First-principles data

Crystal & Symmetry & System & experiment & Functional & Remark & Result \\
\hline
Au6Mn5 & No. 71 & pressurized to 16 GPa & - & DFT-PBEsol & - & mean density of states in a window of roughly ±0.4 eV centred on EF 0.578 states/eV per atom; spin polarisation in the vicinity of the Fermi level 5.09 %; max. atomic spin moment ms 3.538 μB \\
FePt3 & No. 139 & (001) in-plane biaxial strain of -0.75% & unstrained FePt3 (Pm-3m): ordered moment = 3.3 μB (for Fe, neutron diffraction) & DFT-PBEsol & - & mean density of states in a window of roughly ±0.2 eV centred on EF 1.113 states/eV per atom; average electron speed at the Fermi level 2.816 10⁵ m/s; spin polarisation in the vicinity of the Fermi level -10.13 %; max. atomic spin moment ms 3.062 μB; orbital moment m_orb of the most strongly magnetic element 0.096 μB; ΔE vs. the undeformed cell 1.560 meV/atom \\
MgZrF6 & P4/mmm & - & - & hybrid DFT (HSE06) & - & lattice parameter along the a axis 4.069 Å; c-axis lattice parameter 8.129 Å; density ρ 2.832 g/cm^3; mean nearest-neighbour (NN) spacing 1.988 Å; d_min(Mg–first shell) 2.034 Å \\
Co2Cu3Au3 & No. 10 & - & - & EAM (force field) & - & arithmetic mean of the Voigt and Reuss shear moduli 35.80 GPa; Young's modulus (Voigt–Reuss–Hill average) 98.82 GPa; Hill-averaged Poisson ratio 0.380; aggregate compressional wave velocity VP 3.692 km s⁻¹; polycrystalline transverse sound velocity 1.623 km s⁻¹; θD^el 227.8 K \\
AgCu7 & No. 166 & - & - & DFT (r2SCAN) & - & E_form 0.07 eV per atom \\
ordered Mg0.4Hg0.4Zn0.2Se & No. 44 & - & - & r2SCAN-L & - & average electron effective mass 0.11 m₀ \\
TiRh & No. 123 & (001) in-plane biaxial strain of -2% & unstrained TiRh (P4/mmm): volume = 14.95 Å³/atom (diffraction) & DFT (r2SCAN) & - & average volume per atom 14.5 Å³/atom \\
Cu6MgGe & No. 65 & chemically ordered, Cmmm & - & DFT-PBEsol & - & mean density of states in a window of roughly ±0.4 eV centred on EF 0.267 states/eV per atom; total-energy difference E − E(ordered P4/mmm) 6.590 meV/atom \\
MnCo2Ni9 & No. 139 & I4/mmm ordering, 56% unlike pairs & - & MACE-MPA-0 (machine-learned potential) & - & total-energy difference E − E(ordered P4/mmm) -1.583 meV/atom \\
Bi3O4Cl & No. 123 & using the Bi3O4Br cell parameters & - & DFT (r2SCAN) & - & bulk modulus 59 GPa \\
SrMgAg5 & No. 119 & (001) plane strained biaxially by +1%, remaining dimensions unchanged & - & hybrid DFT (HSE06) & - & calculated energy gap 0.00 eV \\
Cs2MgSi & No. 63 & - & - & MACE-MPA-0 (machine-learned potential) & - & lowest q = 0 optical phonon frequency ν_opt (minus sign if imaginary) 35.10 1/cm \\
LiAgCrO4 & No. 82 & - & - & DFT-PBEsol & - & average volume per atom 14.3 Å³/atom \\
RbNbP2O8 & No. 12 & - & - & PET-OMAD-S (machine-learned potential) & - & average volume per atom 16.1 Å³/atom \\
V5Mo3 & No. 123 & under uniaxial strain of -1.2% in the [001] direction & - & DFT (r2SCAN) & - & mean density of states in a window of roughly ±0.2 eV centred on EF 1.015 states/eV per atom; ΔE vs. the undeformed cell 1.556 meV/atom; longitudinal stress in uniaxial tension (+) or compression (−) -3.337 GPa \\
C4H6AuF6N2P & No. 205 & under uniaxial strain of -2% in the [110] direction & unstrained C4H6AuF6N2P (Pa-3): volume = 11.80 Å³/atom (90 K, diffraction) & r2SCAN+D3(BJ) & - & average volume per atom 11.2 Å³/atom \\
ScBiO3 & No. 12 & - & - & MACE-MPA-0 (machine-learned potential) & - & E_form -2.52 eV per atom \\
Ag & Im-3m & - & - & DFT-PBEsol & - & mean density of states in a window of roughly ±0.2 eV centred on EF 0.281 states/eV per atom; average electron speed at the Fermi level 13.68 10⁵ m/s; elastic stiffness constant C11 108.2 GPa; elastic stiffness constant C12 118.8 GPa; elastic stiffness constant C44 66.46 GPa \\
CuAu-type CuGaTe2 & - & - & CuGaTe2 (chalcopyrite, I-42d): refractive index = 3.3 & hybrid DFT (HSE06) & - & onset of the high-absorption region (α ≥ 10/μm) 1.924 eV; reflectivity at 589 nm 30.80 %; n(589 nm) 3.356; extinction coefficient at 589 nm 0.652; n(193 nm) 1.660; extinction coefficient at 193 nm 2.427 \\
ordered Hf2.5Zr0.5Se4 & No. 1 & - & - & DFT (r2SCAN) & - & maximum distance from Se to its first-shell neighbors 2.922 Å \\
Fe3Co3Ni2 & No. 99 & - & - & MACE-MPA-0 (machine-learned potential) & - & average volume per atom 11.5 Å³/atom \\
face-centered cubic Ta & - & - & - & AM05 & doubtful: it includes the strain energy of another functional's geometry & E − E(Pm-3n) 228.4 meV/atom \\
Ba2SnO2S2 & No. 11 & - & - & MACE-MPA-0 (machine-learned potential) & - & bulk modulus 35 GPa \\
SnPbSi6C4Ge4 & No. 38 & - & - & DFT-PBEsol & - & mean density of states in a window of roughly ±0.4 eV centred on EF 0.252 states/eV per atom \\